First-principles data

In the lab, unstrained LaPd5 (P6/mmm) shows a volume of 17.97 Å³/atom (diffraction).
Q: What does SCAN give for LaPd₅ (#191) (under biaxial strain of -1.5% in the (0001) plane)?
A: The V/N is 17.9 Å³/atom.